When orthorhombic As2GeO7 (Pnn2, No. 34) is calculated with r²SCAN+rVV10, the volume is 12.7 Å³ per atom.
When Y2Mo3O12 (C2/c) is calculated with r²SCAN, the volume is 13.4 Å³ per atom. Experimentally, Y2Mo3O12 (P-421m) has a volume of 16.54 Å³/atom (293 K, diffraction).
When rhombohedral C9Ca2Ta8 (R-3m, No. 166) is calculated with revTPSS, the volume is 12.4 Å³ per atom.
We ran r²SCAN on cubic B12Mg8O25Te (P-43m, No. 215) and found that its volume is 9.8 Å³ per atom.
We ran HSE06 on cubic HfNiO12W3 (P213, No. 198) and found that its volume is 18.9 Å³ per atom.
We ran r²SCAN on orthorhombic C5TiW4 (Amm2, No. 38) and found that its volume is 10.5 Å³ per atom.
We ran r²SCAN on cubic Bi4Ni6O19 (I23, No. 197) and found that its volume is 10.7 Å³ per atom.
We ran r²SCAN+rVV10 on triclinic Se4Si2Te3Zr2 (P-1, No. 2) and found that its volume is 30.6 Å³ per atom.
When orthorhombic CdSe2 (Pnnm, No. 58) is calculated with r²SCAN+rVV10, the volume is 25.1 Å³ per atom.
When cubic HfRu8Si7 (Pm-3m, No. 221) is calculated with r²SCAN, the volume is 12.9 Å³ per atom.
When triclinic As2Ca4O48S11Sn3 (P1, No. 1) is calculated with r²SCANh, the volume is 14.3 Å³ per atom.
We ran r²SCAN+U+rVV10 on triclinic Cu3O8Ta2 (P-1, No. 2) and found that its volume is 11.3 Å³ per atom.
We ran r²SCAN on TiOsIrGa (F-43m) and found that its volume is 14.1 Å³ per atom.
We ran r²SCAN on rhombohedral IrLa4Ni3 (R-3m, No. 166) and found that its volume is 27.1 Å³ per atom.
When LiMgTeBr (Pca21) is calculated with r²SCAN+rVV10, the volume is 29.1 Å³ per atom.
We ran r²SCAN+rVV10 on Ba3SbTe (P3m1) and found that its volume is 50.3 Å³ per atom.
We ran r²SCAN+rVV10 on trigonal HfMo2O8 (hafnium molybdate) (P-3m1, No. 164) and found that its volume is 15.3 Å³ per atom.
We ran r²SCAN+rVV10 on cubic AcAs (Fm-3m, No. 225) and found that its volume is 33.0 Å³ per atom.
We ran r²SCAN on monoclinic Si3N4 (trisilicon tetranitride) (C2/m, No. 12) and found that its volume is 11.0 Å³ per atom. Experiment gives Si3N4 (P63/m) a volume of 10.42 Å³/atom (diffraction).
We ran r²SCAN on rhombohedral Na8O6W (R-3, No. 148) and found that its volume is 16.0 Å³ per atom.
When rhombohedral C2Pt2Ti3 (R-3m, No. 166) is calculated with revTPSS, the volume is 12.4 Å³ per atom.
We ran r²SCAN on orthorhombic LaPdSc (Amm2, No. 38) and found that its volume is 25.1 Å³ per atom.
We ran r²SCAN on LaSc2O4 (Cmcm) and found that its volume is 12.7 Å³ per atom.
We ran r²SCAN on monoclinic Cu5LiO12Pt6 (P2/m, No. 10) and found that its volume is 11.7 Å³ per atom.
When AlGeTe (P3m1) is calculated with r²SCAN+rVV10, the volume is 28.1 Å³ per atom.
We ran rev-vdW-DF2 on trigonal Bi4GeTe4 (P-3m1, No. 164) and found that its volume is 33.2 Å³ per atom.
We ran r²SCAN on monoclinic Li3NbO4 (trilithium niobate) (P2/c, No. 13) and found that its volume is 9.3 Å³ per atom. Measurements on Li3NbO4 (C2/m) find a volume of 9.48 Å³/atom (300 K, diffraction).
When Ni5Si4 (P21/m) is calculated with r²SCAN, the volume is 11.9 Å³ per atom.
We ran r²SCAN on Pd4VMo7N6 (P-6m2) and found that its volume is 11.6 Å³ per atom.
When Ca3V2H4Si2O8 (P-1) is calculated with r²SCAN, the volume is 11.7 Å³ per atom.
We ran r²SCAN+rVV10 on orthorhombic OsSSi (Pmn21, No. 31) and found that its volume is 15.1 Å³ per atom.
When orthorhombic BiRuS (Pbca, No. 61) is calculated with r²SCAN, the volume is 19.5 Å³ per atom.